Calculated properties

PBEsol gives Se_S (q = 0) (site 2 of 3) in ordered ZnS0.5Se0.5 (P3m1) (48-atom supercell) an average displacement of first-nearest-neighbor atoms away from the defect site of 0.081 Å and a maximum change in position of a host atom of 0.103 Å.
PBEsol gives the (010) face of BaPbSn2S4 (C2/m) (8.4 Å thick) a conduction band minimum below the vacuum level of 2.61 eV.
LDA predicts that Va_Ga (q = 0) (next to 1 As and 3 Sb) in ordered GaAs0.5Sb0.5 (P3m1) (36-atom cell, chemical potentials of the pure elements) (remark: doubtful: it includes the strain energy of another functional's geometry) has an E_f of 2.22 eV.
PBE predicts that the (100) face of C54 TiGe2 (Fddd) (6.3 Å thick) (remark: doubtful: it includes the strain energy of another functional's geometry) has a surface energy per unit area of 1.52 J m-2.
PBE+D3(BJ) gives Va_N (q = 0) in α-TiNI (24-atom supercell) an average displacement of first-nearest-neighbor atoms away from the defect site of 0.117 Å and a maximum change in position of a host atom of 0.366 Å.
MACE-MPA-0 (machine-learned potential) gives the (110) surface of LiPd2Sb (Fm-3m) (11.3 Å film) a surface energy per unit area of 0.67 J m-2.
In the lab, NaCrSe2 (R-3m) shows a volume of 20.34 Å³/atom (4 K, diffraction). PBE predicts that NaCrSe2 (R-3m) has an atomic volume of 21.0 Å³ per atom.
rev-vdW-DF2 gives ZrPtSi2 (Pmn21) a N(E) within ~0.2 eV of EF of 0.278 states/eV per atom.
vdW-DF-C09 gives the (001) face of NiFe (C2/m) (4.3 Å thick) (remark: doubtful: it includes the strain energy of another functional's geometry) a surface energy per unit area of 3.33 J m-2.
In the lab, MgSiO3 (Pbca) shows an electronic permittivity of 2.66 (along c, 60 K, polarised infrared reflectance). In the lab, MgSiO3 (enstatite) shows a refractive index of 1.65 (approximate average index). PBEsol gives MgSiO3 (C2/m) a lowest optical-branch frequency at the BZ center (negative for an imaginary mode) of 164.4 cm^-1, an average high-frequency dielectric constant of 3.195 and a n∞ (orientational average) of 1.788.
PBEsol gives a (110) slab of GaN (t ≈ 10 Å, outermost Ga atoms replaced with Al) a conduction band minimum below the vacuum level of 3.82 eV.
LDA gives Sc_Hf (8-fold site) in Hf5GaSn3 (P6_3/mcm) (1 in every 20 substituted) (remark: doubtful: it includes the strain energy of another functional's geometry) a substitutional energy of -0.17 eV.
r2SCAN gives the (11-20) face of ordered CdS0.75Se0.25 (P3m1) (10.6 Å thick) (remark: doubtful: it includes the strain energy of another functional's geometry) a surface energy per unit area of 0.39 J m-2.
MACE-MPA-0 (machine-learned potential) predicts that InGaAlSb2As (C2) has a G_Hill of 23.52 GPa, a VRH-averaged elastic modulus E of 60.82 GPa, an ω_max(Γ) of the simulation cell of 305.1 cm^-1, a ΔH_mix relative to InGaAlSb3 (Imm2) and InGaAlAs3 (Imm2) of 18.06 meV atom⁻¹, a νH of 0.293 and a Vickers hardness HV from an empirical formula of 3.551 GPa.
MACE-MPA-0 (machine-learned potential) gives ordered Hf0.5Ti0.5GeSi (F222) a G_Hill of 89.09 GPa and a VRH-averaged elastic modulus E of 221.8 GPa.
PET-OMat-S (machine-learned potential) gives the (110) face of ScZrGa2 (Pmmm) (7.2 Å thick) a surface energy per unit area of 1.18 J m-2.
vdW-DF-cx gives Sb_Ta in ordered Ta0.5Nb0.5S0.5Se1.5 (P3m1) (1 in every 4 substituted) (remark: doubtful: it includes the strain energy of another functional's geometry) a substitutional energy of 3.58 eV.
PBEsol predicts that Sn_Al (site 1 of 4) in Ti3Al5 (Pmmm) (1 in every 20 substituted) has a substitutional energy of 0.15 eV.
PBE gives Ta2NbWAl12 (Pmmm) a N(E) within ~0.4 eV of EF of 0.240 states/eV per atom.
MACE-MPA-0 (machine-learned potential) gives Ta3GeO8 (I-42m) an atomic volume of 11.6 Å³ per atom.
TASK predicts that high quartz (SiO2) (remark: doubtful) has a hole effective mass (harmonic mean over directions) of 3.879 m0.
PBE gives Se_Sn (q = 0) in Cd2SnSe3 (P-3m1) (24-atom cell, chemical potentials of the pure elements) an E_f of 1.72 eV.
r²SCAN+D3(BJ) predicts that a neutral Al-on-As antisite (next to 1 Al and 3 B) in BAl3P2As2 (P3m1) (32-atom cell) (remark: doubtful: the moment doesn't fit the electron count, so bands are partly filled on this k-mesh) has a calculated HOMO-LUMO energy gap ΔEHL of 0.000 eV.
PBE gives the (001) face of BaSi (Cmcm) (6.1 Å thick) a work function Φ of 2.64 eV.